At the PBEsol level, neutral V_{In} (site 1 of 3) in In3GaN4 (space group P3m1) (calculated in a cell of 32 atoms) shows a total magnetization of the cell of 2.953 μB and a maximum atom-resolved spin moment of 0.516 μB.

At the PBEsol level, the B20 MnSi(001) surface (8.9 Å slab) shows a N(E) within ~0.2 eV of EF of 0.564 states/eV per atom, a spin polarization near the Fermi level of -36.31 % and a maximum atom-resolved spin moment of 2.568 μB.

At the LAK level, a neutral O vacancy (site 1 of 5) in MgLa2GeO6 (space group Pmm2) (30-atom cell) shows a theoretical largest eigenvalue gap in the neighborhood of the Fermi level of 3.501 eV and a theoretical electronic gap between occupied and empty levels of 3.501 eV.

At the PBEsol level, HfZrCN (space group R3m) shows an a-axis length of 3.245 Å and a unit-cell edge length c of 31.75 Å.

At the r2SCAN level, neutral N_{i} in RuPt (space group P-6m2) (calculated in a cell of 36 atoms) shows a greatest distance moved by any host atom of 0.390 Å.

According to LDA, ScCu3 (space group I4/mmm) (remark: doubtful: it includes the strain energy of another functional's geometry) has an enthalpy of formation of -0.2 eV per atom.

According to r²SCAN+D3(BJ), Sn2SSe3 (space group Pc) (remark: doubtful) has an effective mass of electrons of 0.35 m₀.

At the r2SCAN level, neutral Se_{i} in rock-salt SrSe (space group Fm-3m) (calculated in a cell of 32 atoms) shows a greatest distance moved by any host atom of 0.531 Å.

At the PBE level, the W2GeSi3(001) surface (space group Imma) (8.0 Å slab) shows a N(E) within ~0.2 eV of EF of 0.467 states/eV per atom.

At the HSEsol level, the (010) surface of Sc4AlN5 (space group Immm) (8.9 Å film) shows a theoretical band gap of 1.4 eV.

At the AM05 level, the PtF4(110) surface (space group Fdd2) (6.8 Å slab) shows a VBM depth below vacuum of 8.1 eV.

At the PBE level, BaZrO3 (space group Imma) shows an average volume per atom of 15 Å3/atom. In experiments on BaZrO3 (Pm-3m), the volume is 14.73 Å³/atom (diffraction).

At the LDA level, Sb substituting for As in GaAlNAs (space group P3m1) (1 in 9) shows a N(E) within ~0.4 eV of EF of 0.177 states/eV per atom.

According to PBE, zinc-blende AlP (space group F-43m) has a B0 of 83 GPa. In the lab, it shows a bulk modulus of 95 GPa.

According to PBE, ScInAlN3 (space group Cc) has an average volume per atom of 14 Å3/atom.

At the r2SCAN level, a two-dimensional crystal of SnPbSe2 (remark: doubtful: it includes the strain energy of another functional's geometry) shows an alloy formation energy referenced to the corresponding SnSe and PbSe sheets of -0.295 meV per atom.

According to PBEsol, the (100) surface of K2Au3 (space group Immm) (7.3 Å film) has a surface energy σ of 0.5 J m⁻².

According to LDA, the (100) surface of Ni2GeSi (space group P21) (9.2 Å film) (remark: doubtful: it includes the strain energy of another functional's geometry) has a surface energy σ of 0.9 J m⁻².

According to HSE06@PBE, the GeSi3(110) surface (space group Cmcm) (H-capped slab of thickness 12.7 Å) has a theoretical lowest direct band-gap energy E_dir of 1.598 eV.

At the LDA level, Ga2SeS (space group R3m) (remark: doubtful: it includes the strain energy of another functional's geometry) shows an enthalpy of formation of -0.6 eV per atom.

According to PBEsol, C_{N} in γ-Ge3N4 (6.25% C substitution) (remark: doubtful) has a total magnetization of the cell of 0.499 μB and a maximum atom-resolved spin moment of 0.074 μB.

At the r2SCAN level, the RbO(100) surface (space group Immm) (12.5 Å slab) shows a surface energy σ of 0.5 J m⁻².

At the PBE level, a film, in (001) orientation, of ScAg2 (approx. thickness 14 Å, Zn instead of the outermost Ag) shows an average distance from each atom to its closest neighbor of 2.914 Å, a distance between the outermost atomic planes of 11.89 Å and a shortest interatomic distance between a substituted site and the remainder of the film of 2.888 Å.

According to r²SCAN+D3(BJ), neutral S_{Se} (site 5 of 7) in W2Mo2SSe7 (space group Cm) (calculated in a cell of 24 atoms) has a theoretical largest eigenvalue gap in the neighborhood of the Fermi level of 0.903 eV and a theoretical electronic gap between occupied and empty levels of 0.903 eV.